Simulation summary

ordered Cs0.5Na0.5Au(110) slab (P4/mmm), 8.3 Å thick layer; DFT (PBE); work function 2.9 eV
cadmium metastannate (C2/m); optB88-vdW; V/N 14 A^3/atom
ordered Ge0.2Si0.8 (Cm), Sb atom occupying a Si lattice site (site 1 of 8), 1/24 substitution; vdW-DF-cx (remark: doubtful: it includes the strain energy of another functional's geometry); energy of substitution 1.1 eV
FeCoNi2B2 (Fmm2); DFT (PBEsol); a 4.160 Å; cell length b 7.038 Å; lattice constant c 6.972 Å; mass per unit volume 8.258 g/cm³; mean distance to the closest neighbouring atom 2.105 Å; minimum distance between any two atoms 2.080 Å
nickel arsenide, (11-20)-oriented film, about 7 Å thick, with manganese in place of the outermost nickel; DFT (PBEsol); DOS near E_F (about ±0.2 eV) 0.674 states/eV per atom; spin polarisation near the Fermi level -16.12 %; largest single-site spin moment (m_max) 2.334 μB
ordered WS0.5Se1.5 (C2/m); PBE+D3(BJ) (remark: doubtful); electron effective mass m* 0.46 mₑ
FeNi (P-6m2), (11-20) surface, 7.6 Å film; vdW-DF-C09; magnetic moment 1.7 μB per atom
Cs2CdHgCl6 (Fm-3m); DFT (PBEsol); mass per unit volume 4.557 g/cm³; mean distance to the closest neighbouring atom 2.826 Å; a 10.49 Å; mean separation ⟨d⟩ between cadmium and its 6 closest neighbors 2.601 Å; mean separation ⟨d⟩ between mercury and its 6 closest neighbors 2.643 Å
ordered Sc0.5Al0.5N, (11-20)-oriented film, parent-cubic {110} orientation, thickness of about 9 Å, with replacement of the outermost aluminum by indium; DFT (PBE); VBM depth below vacuum 3.7 eV
Rb3KH2F2 (I4/mmm), neutral H vacancy, 32-atom cell; revPBE+D3(BJ); net magnetic moment of the simulation cell (spin only) 1 μB; largest single-site spin moment (m_max) 0.136 μB
ordered In0.5Ga0.5As (Amm2), Zn atom occupying a Ga lattice site (site 1 of 2), 1/8 substitution; r2SCAN meta-GGA (remark: doubtful: it includes the strain energy of another functional's geometry); energy of substitution 0.7 eV
Nb6BC3 (C2), neutral Nb vacancy defect (site 4 of 4), supercell size: 30 atoms; r2SCAN meta-GGA; DOS near E_F (about ±0.4 eV) 0.377 states/eV per atom
YInTe2Cl2 (Pc), two-dimensional (2D) nanosheet, 2L; PBE+D3(BJ) (remark: doubtful); electron affinity χ 3.9 eV
Hf2ZrS4TeSe (Cm); HSE06@PBE; theoretical E_gap 1.1 eV
ordered In0.75Ga0.25Se, two-dimensional (2D) nanosheet; DFT (PBE); electron effective mass m* 0.17 mₑ
cubic Ag2O (Pn-3m), (111) surface, 11.1 Å film; DFT (PBE); VBM depth below vacuum 5.1 eV
arsenic, (11-20)-oriented film, ca. 10 Å thick; DFT-LDA; work function 5.0 eV
KFeSe2 (C2/c), neutral Fe vacancy defect, supercell size: 32 atoms; RPBE; net magnetic moment of the simulation cell (spin only) 2 μB; largest single-site spin moment (m_max) 3.179 μB
ordered In0.75Al0.25P (P3m1); DFT (PBEsol); a 4.074 Å; lattice constant c 13.40 Å; mass per unit volume 4.269 g/cm³; mean distance to the closest neighbouring atom 2.473 Å; minimum distance between any two atoms 2.371 Å
ordered WGe0.5Si1.5(010) slab (Amm2), 11.5 Å thick layer; DFT (PBEsol); work function 4.4 eV
ordered Ta0.5Nb0.5P(100) slab (Imm2), 10.0 Å thick layer; DFT (PBEsol); work function 4.7 eV
cobalt disilicide (I4/mmm), neutral Co self-interstitial, (001)-oriented, in-plane biaxial strain of -1.2%, supercell size 24 atoms; DFT (PBE); DOS near E_F (about ±0.4 eV) 0.351 states/eV per atom
molybdenum; revPBE; V/N 16 A^3/atom; vs measured: volume 15.58 Å³/atom (diffraction)
ordered Cs0.5Rb0.5Cl0.5I0.5(11-20) slab (R3m), 10.2 Å thick layer; DFT (PBE); mean distance to the closest neighbouring atom 3.378 Å; slab thickness between the outermost nuclei 8.145 Å; minimum distance between any two atoms 3.231 Å